{"formula": "PW", "sg": "Fm-3m, No. 225", "xc": "DFT (PBEsol)", "density of states within about 0.2 eV of the Fermi energy [states/eV per atom]": 1.005, "ΔE relative to the WC-type structure [meV per atom]": 830.1}
{"formula": "IrPt2NiSi2", "sg": "R-3m", "case": "at 8 GPa", "xc": "DFT-LDA", "density of states within about 0.2 eV of the Fermi energy [states/eV per atom]": 0.656}
{"formula": "B8CrMo", "sg": "C2/m, No. 12", "case": "+3% biaxial strain in the (010) plane", "xc": "DFT (PBEsol)", "mean atomic volume [Å³ per atom]": 8.2}
{"formula": "Mg2O3Zn", "sg": "P-3m1, No. 164", "case": "+1% biaxial strain in the (0001) plane", "xc": "HSE06@PBE", "calculated minimum vertical band gap [eV]": 5.302}
{"formula": "Bi2Pb2Se5", "sg": "P-3m1, No. 164", "case": "-1% biaxial strain in the (0001) plane", "xc": "rev-vdW-DF2", "calculated minimum vertical band gap [eV]": 0.439}
{"formula": "MoNi", "sg": "R-3m, No. 166", "xc": "PW91", "calculated E_gap [eV]": 0.00}
{"formula": "AsHLiO10P3", "sg": "C2, No. 5", "xc": "MACE-MPA-0 (machine-learned potential)", "lowest Γ-point phonon frequency excluding acoustic modes (imaginary reported as negative) [cm⁻¹]": -536.3}
{"formula": "ordered InP0.375As0.625", "sg": "Pm, No. 6", "case": "Pm order with 46% unlike pairs", "xc": "HSE06 hybrid DFT", "calculated minimum vertical band gap [eV]": 0.712}
{"formula": "AlCuSn", "sg": "Fmmm, No. 69", "xc": "PET-MAD-S 1.6 (machine-learned potential)", "mean atomic volume [Å³ per atom]": 17.5}
{"formula": "AlNZr2 MAX phase", "xc": "DFT (PBEsol)", "mean atomic volume [Å³ per atom]": 16.1}
{"formula": "AgInO6V2", "sg": "P4/mmm, No. 123", "xc": "DFT (PBEsol)", "density [g/cm3]": 6.547, "average nearest-neighbor distance [Å]": 2.027, "lattice parameter along the a axis [Å]": 3.758, "lattice constant c [Å]": 7.554, "average distance from the Ag site to its 12 nearest neighbors [Å]": 2.687}
{"formula": "ordered Ti0.5Hf0.5O2", "sg": "F-43m, No. 216", "xc": "HSE06 hybrid DFT", "calculated minimum vertical band gap [eV]": 5.596}
{"formula": "MgCuO2", "sg": "P4/mmm", "xc": "vdW-DF-cx", "density of states within about 0.2 eV of the Fermi energy [states/eV per atom]": 0.179, "average Fermi velocity [10⁵ m/s]": 6.414}
{"formula": "Co3Gd2Si5", "sg": "Ibam, No. 72", "xc": "PBE+U", "lattice parameter along the a axis [Å]": 9.552, "unit cell dimension b [Å]": 11.35, "lattice constant c [Å]": 5.573}
{"formula": "Ca2Mg2OF6", "sg": "Pmmn", "xc": "HSE06@PBE", "calculated E_gap [eV]": 6.48}
{"formula": "GeO8PbSi2", "sg": "P3m1, No. 156", "xc": "SCAN", "CBM effective mass [m0]": 0.61}
{"formula": "anatase TiO2", "sg": "I41/amd", "case": "+3% shear strain between [110] and [001]", "xc": "GFN1-xTB (tight binding)", "strain energy [meV per atom]": 1.105, "tangential stress [GPa]": 1.240}
{"formula": "BiNa2SbSc", "sg": "P4/nmm, No. 129", "xc": "DFT (PBEsol)", "mean atomic volume [Å³ per atom]": 30.3}
{"formula": "ScFe5Sn2C2", "sg": "I4/mmm", "xc": "DFT (PBE)", "remark": "not the ground state; doubtful", "density of states within about 0.2 eV of the Fermi energy [states/eV per atom]": 0.908}
{"formula": "AlFS2Sn", "sg": "P4/mmm, No. 123", "xc": "PET-MAD-S 1.6 (machine-learned potential)", "G_VRH [GPa]": 64.96, "Hill-averaged Young's modulus [GPa]": 159.2, "second-order elastic constant C11 [GPa]": 184.2, "second-order elastic constant C12 [GPa]": 70.86, "second-order elastic constant C13 [GPa]": 36.52, "second-order elastic constant C33 [GPa]": 213.9}
{"formula": "FeO3V", "sg": "R3, No. 146", "xc": "DFT (PBE)", "density of states within about 0.2 eV of the Fermi energy [states/eV per atom]": 0.910, "maximum spin magnetic moment on a single atom [Bohr magnetons]": 3.507}
{"formula": "HfO8SiZr2", "sg": "Pmm2, No. 25", "case": "on the lattice of HfZr2TiO8", "xc": "RPBE", "calculated E_gap [eV]": 1.22}
{"formula": "RuSe2", "sg": "Pnnm", "case": "-1.6% uniaxial strain along [010]", "xc": "DFT (PBEsol)", "remark": "without LO-TO splitting", "ω_max(Γ) [cm⁻¹]": 298}
{"formula": "AlGe", "sg": "Cmmm, No. 65", "xc": "DFT (PBEsol)", "density of states within about 0.2 eV of the Fermi energy [states/eV per atom]": 0.438, "average Fermi velocity [10⁵ m/s]": 13.80}
{"formula": "FeO4V", "sg": "Cmmm, No. 65", "experimental value": "FeO4V (Cmcm): volume 11.86 Å³/atom (diffraction)", "xc": "DFT (PBEsol)", "mean atomic volume [Å³ per atom]": 9.1}
{"formula": "BaC8", "sg": "Fddd", "xc": "rVV10", "calculated E_gap [eV]": 0.00}
{"formula": "Nb2O10TaV", "sg": "Pm, No. 6", "case": "at 8 GPa", "xc": "DFT (PBEsol)", "lattice parameter along the a axis [Å]": 3.856, "unit cell dimension b [Å]": 3.722, "lattice constant c [Å]": 12.50, "density [g/cm3]": 5.346, "average nearest-neighbor distance [Å]": 1.820, "minimum distance from O to its nearest neighbors [Å]": 1.605}
{"formula": "Fe2NiPt", "sg": "Pmmm, No. 47", "xc": "DFT (PBEsol)", "density [g/cm3]": 12.47, "average nearest-neighbor distance [Å]": 2.484, "lattice parameter along the a axis [Å]": 2.613, "unit cell dimension b [Å]": 3.611, "lattice constant c [Å]": 5.157, "average distance from the Ni site to its 12 nearest neighbors [Å]": 2.555}
{"formula": "HfSe2", "case": "2D sheet", "xc": "HSE06 hybrid DFT", "calculated minimum vertical band gap [eV]": 2.300}
{"formula": "Fe2Ge3Rh3", "sg": "Pbam, No. 55", "xc": "DFT (PBE)", "mean atomic volume [Å³ per atom]": 13.7}
{"formula": "In5P3As2", "sg": "I-4m2", "xc": "DFT (PBEsol)", "B0 [GPa]": 62}
{"formula": "CHfNTi", "sg": "P4/mmm, No. 123", "xc": "MS2", "formation energy [eV/atom]": -1.43}